We ran r²SCAN+U on Sr₂MgMoO₆ (I4/m) and found that its atomic volume is 12.3 Å³ per atom. In the lab, Sr2MgMoO6 (P-1) shows a volume of 12.29 Å³/atom (diffraction).

We ran r2SCAN on Ac₃ScO₆ (P2₁/c) (remark: without LO-TO splitting) and found that its maximum zone-center phonon frequency (no LO-TO splitting) is 588 cm-1.

We ran r2SCAN on glaserite K₃Na(SO₄)₂ and found that its ΔEf is -2.03 eV atom⁻¹.

When ZrSnS₄ (P-3m1) (gap: HSE06, wavelength: 589, thickness: 500) is calculated with r²SCAN+rVV10 with independent particles and HSE06's gap, at long wavelengths, the independent-particle refractive index in the long-wavelength limit is 2.76 and the long-wavelength birefringence in the independent-particle approximation is 0.264.

We ran r2SCAN on YFeRuB₂ (Fdd2) and found that its net spin moment is 0.00 μB/atom.

We ran r2SCAN on NaBaTeF (P4/nmm) and found that its net spin moment is 0.00 μB/atom.

When AlSbO₄ (Cmmm) is calculated with a calculation of effective masses (r²SCAN on HSE06's structure, without spin-orbit coupling), the average hole effective mass is 1.38 mₑ, the electron DOS mass is 0.32 mₑ, the electron effective mass in the lightest direction is 0.29 mₑ, the electron effective mass in the heaviest direction is 0.42 mₑ, the vertical energy gap from the conduction band edge to the next band up is 3.65 eV and the density of states effective mass of holes mdh is 1.36 mₑ.

We ran r2SCAN on Y2IrPtP2 (P-6m2) (no spin) and found that its ΔEf is -1.41 eV atom⁻¹.

When CsTaF6 (R3) (no spin) is calculated with r2SCAN, the volumetric mass density is 4.56 g/cm³ and the E_coh per atom is 5.26 eV atom⁻¹.

When CaBe2Ge2-type SrPd₂Sb₂ is calculated with r2SCAN, the α_sol (flat surface) is 39 %, the Q_LSP (−ε′/ε″) at 633 nm is 0.87, the reflectivity R(λ = 633 nm) is 62 %, the light transmittance τv of a layer of thickness 10 nm under daylight illumination is 57 %, the polarization-dependent reflectance difference (633 nm) is 4 points and the intermediate principal plasma energy normalized to the largest is 1.

We ran r²SCAN+rVV10 on Cs2HfI6 (P-3m1) and found that its atomic volume is 42.8 Å³ per atom. In the lab, Cs2HfI6 (Fm-3m) shows a volume of 43.46 Å³/atom (diffraction).

We ran Boltzmann equation in PBEsol on PtGeS (Pmn2₁) (temperature: 300) and found that its average κL (PBEsol, 300 K) is 32.0 W m⁻¹ K⁻¹.

When CeThN₂Te (P4/nmm) (temperature: 300) is calculated with r2SCAN, the τ_4ph⁻¹/τ_tot⁻¹ for heat-carrying modes (r2SCAN-BTE, T = 300 K) is 13 % and the cutoff MFP giving half of the total lattice thermal conductivity at 300 K by the BTE with the r2SCAN meta-GGA is 17.3 nm.

When K2MgF4 (I4/mmm) is calculated with optB86b-vdW, the ΔEf is -3.30 eV atom⁻¹.

When alpha-cristobalite GaPO₄ is calculated with at 1064 nm, r²SCAN carried to HSE06's gap by Miller's rule, the largest nonlinear optical coefficient d at 1064 nm with all waves polarised in the same direction is 0.63 pm/V, the d_powder(1064 nm) is 0.46 pm/V, the phase-matched figure of merit d_eff²/n³ at 1064 nm is 0.00 pm²/V² and the effective nonlinear optical coefficient at 1064 nm maximized over phase-matching directions is 0.00 pm/V.

When UZr₃C₄ (I4/mmm) is calculated with r2SCAN, the volumetric mass density is 8.50 g/cm³, the decomposition energy (negative if stable) is 14 meV/atom, the E_coh per atom is 7.45 eV atom⁻¹ and the total DOS at the Fermi energy is 0.47 per eV per atom.